{"formula": "V7Pt", "sg": "#229", "xc": "r2SCAN-L", "atomic volume [Å³ per atom]": 13.5}
{"formula": "Sr4BiTe2Br", "sg": "#139", "xc": "HSE06", "atomic volume [Å³ per atom]": 37.5}
{"formula": "Mg2Cd3Se3Te2", "sg": "#160", "case": "under uniaxial strain of -3.6% in the [0001] direction", "xc": "rev-vdW-DF2", "atomic volume [Å³ per atom]": 30.1}
{"formula": "chalcopyrite AgGaS2", "sg": "I-42d", "case": "-0.75% uniaxial strain along [001]", "xc": "N12", "atomic volume [Å³ per atom]": 21.0, "observed": "unstrained AgGaS2 (I-42d): volume 21.15 Å³/atom (diffraction)"}
{"formula": "TaVN2", "sg": "#36", "xc": "PBEsol", "atomic volume [Å³ per atom]": 9.6}
{"formula": "PtAsTe", "sg": "#31", "xc": "PBEsol", "atomic volume [Å³ per atom]": 21.9}
{"formula": "LiRbKAs", "sg": "F-43m", "xc": "r2SCAN", "atomic volume [Å³ per atom]": 32.5}
{"formula": "Ni9InSb2", "sg": "#164", "xc": "r2SCAN+rVV10", "atomic volume [Å³ per atom]": 12.4}
{"formula": "PtMo2S3Se3", "sg": "#156", "xc": "rVV10", "atomic volume [Å³ per atom]": 20.4}
{"formula": "AuPd3In2", "sg": "#38", "xc": "MACE-MPA-0 (machine-learned potential)", "atomic volume [Å³ per atom]": 17.6}
{"formula": "Ta4Mo", "sg": "#166", "case": "under uniaxial strain of +1.5% in the [11-20] direction", "xc": "HISS", "atomic volume [Å³ per atom]": 17.6}
{"formula": "In4AsSb3", "sg": "#160", "xc": "r2SCAN+SOC", "atomic volume [Å³ per atom]": 33.5}
{"formula": "In2AsSb", "sg": "#156", "xc": "LDA", "atomic volume [Å³ per atom]": 30.1}
{"formula": "B5N2P2As", "sg": "#119", "case": "P = 7.5 GPa", "xc": "GFN1-xTB (tight binding)", "atomic volume [Å³ per atom]": 9.4}
{"formula": "In5AlP6", "sg": "#156", "xc": "PET-OMAD-S (machine-learned potential)", "atomic volume [Å³ per atom]": 24.5}
{"formula": "LaScRh", "sg": "#129", "xc": "rSCAN", "atomic volume [Å³ per atom]": 23.9}